orthorhombic K₇O₂I₃ (Cmmm) | r²SCAN+rVV10 shifted to the HSE06 gap | refractive index n along [100] at λ = 589 nm: 1.78 | refractive index along the b axis at 589 nm: 1.81 | refractive index n_c at 589 nm: 1.79
CaMg2Sn2 (P4/nmm) | DFT (r2SCAN) | V/N: 27 Å3/atom
triclinic C₁₂H₁₁BrN₂O (P1̄) | r²SCAN+rVV10 | magnitude of C_Q(Br): 546 MHz | Br NQR frequency ν_NQR (highest line): 273 MHz
tetragonal Cu₅Ga₂Al (I4/mmm) | DFT (r2SCAN) | Drude plasma energy ħΩ_p: 7.97 eV | RMS Fermi velocity: 12.2 ×10⁵ m/s | electrical resistivity times electron MFP: 9.70 ×10⁻¹⁶ Ω m² | lowest Drude plasma frequency: 7.84 eV | maximum Drude plasma frequency: 8.03 eV | ρ × λ (best axis): 9.48 ×10⁻¹⁶ Ω m²
rhombohedral Rb₂CdZnCl₆ (R3̄) | DFT (r2SCAN) | electronic band gap at the r2SCAN level without SOC: 2.59 eV
monoclinic CrTaO₄ (C2/m) | hybrid DFT (HSE06) | theoretical minimum direct band gap: 4.06 eV | bandgap calculated with spin–orbit coupling (SOC): 4.06 eV [observed: CrTaO4 (alloy, P42/mnm): band gap = 2.82 eV (UV-vis diffuse reflectance)]
trigonal MnTaTe₄ (P3̄m1) | r²SCAN+rVV10 | density of states at the Fermi level: 0.47 per eV per atom
MnInZrF7 (Cmcm) | r²SCAN+U shifted to the HSE06 gap | refractive index n along [100] at λ = 589 nm: 1.70 | refractive index along the b axis at 589 nm: 1.70 | refractive index n_c at 589 nm: 1.69